- Be3ZnS3Te (space group Pm): r²SCAN volume per atom 17.7 Å³/atom
- tetragonal Ni$_{9}$ZnSn$_{2}$ intermetallic (space group P4/mmm, no. 123): PET-OMat-S (machine-learned potential) volume per atom 12.4 Å³/atom
- orthorhombic cadmium tin arsenide (CdSnAs$_{2}$) (space group Ama2, no. 40): GGA-PBEsol volume per atom 28.1 Å³/atom
- tetragonal CaPt$_{2}$ZnGa intermetallic (space group P4/nmm, no. 129): GGA-PBEsol volume per atom 18.1 Å³/atom
- triclinic C$_{8}$H$_{10}$N$_{2}$O$_{6}$ (space group P1, no. 1), under 4.5 GPa: PET-MAD-S 1.6+D3(BJ) (machine-learned potential) volume per atom 7.5 Å³/atom; vs experimental value: C8H10N2O6 (P1) at ambient pressure: volume 9.63 Å³/atom (293 K, diffraction)
- monoclinic CuBiO$_{2}$ (copper bismuth oxide) (space group P2$_{1}$/m, no. 11), (001)-plane biaxial strain: -2.25%: GGA-PBEsol volume per atom 15.6 Å³/atom
- orthorhombic MoPt$_{2}$ intermetallic (space group Immm, no. 71): MEAM (force field) volume per atom 14.9 Å³/atom; vs experimental value: volume 15.06 Å³/atom (diffraction)
- carbon dioxide-III (space group Cmce, no. 64): rev-vdW-DF2 volume per atom 14.3 Å³/atom; vs experimental value: CO2 (Pa-3): volume 14.82 Å³/atom (150 K, diffraction)
- triclinic C$_{11}$H$_{20}$As$_{2}$O$_{3}$ (space group P1, no. 1): rVV10 volume per atom 9.9 Å³/atom
- beta-oxygen: r2SCAN+D3(BJ) (remark: doubtful) volume per atom 16.3 Å³/atom
- monoclinic Co$_{3}$Cu$_{2}$Al intermetallic (space group C2/m, no. 12): SevenNet-0 (machine-learned potential) volume per atom 11.5 Å³/atom
- C10H7N3 (space group P-1), -1.2% biaxial strain in the (010) plane: rVV10 volume per atom 9.9 Å³/atom; vs experimental value: unstrained C10H7N3 (P-1): volume 10.36 Å³/atom (114 K, diffraction)
- orthorhombic HfZr$_{2}$GeS$_{8}$ (space group C222, no. 21): MS1 volume per atom 24.5 Å³/atom
- Zn2MnSrBaAs2O2 (space group I4mm, no. 107): r²SCAN volume per atom 18.6 Å³/atom
- NaBiTi2O6 (space group P4mm): r²SCAN volume per atom 12.6 Å³/atom
- As2Cu3K2Rb (space group No. 166): HSE volume per atom 26.0 Å³/atom
- triclinic C$_{7}$H$_{8}$N$_{2}$O$_{2}$ (space group P$\bar{1}$, no. 2): rVV10 volume per atom 9.1 Å³/atom; vs experimental value: volume 10.10 Å³/atom (223 K, diffraction)
- chalcopyrite copper aluminum diselenide, (100)-plane biaxial strain: -1.5%: MS-B86bl volume per atom 21.6 Å³/atom; vs experimental value: unstrained CuAlSe2 (I-42d): volume 21.54 Å³/atom (diffraction)
- HgBe3S3Te (space group R3m): r²SCAN volume per atom 19.2 Å³/atom
- tetragonal CoMo$_{2}$Ni$_{3}$GeSi$_{5}$ (space group P4mm, no. 99): r²SCAN volume per atom 12.6 Å³/atom
- rhombohedral Ta$_{2}$W$_{5}$ intermetallic (space group R$\bar{3}$m, no. 166): HSE volume per atom 16.3 Å³/atom
- NbS2 (space group R-3m): LDA volume per atom 18.4 Å³/atom
- trigonal Hf$_{2}$Ta$_{2}$S$_{5}$Se$_{3}$ (space group P3m1, no. 156), under 6 GPa: rev-vdW-DF2 volume per atom 19.3 Å³/atom
- cubic scandium dodecaboride: r2SCAN-L volume per atom 7.8 Å³/atom; vs experimental value: volume 7.80 Å³/atom (diffraction)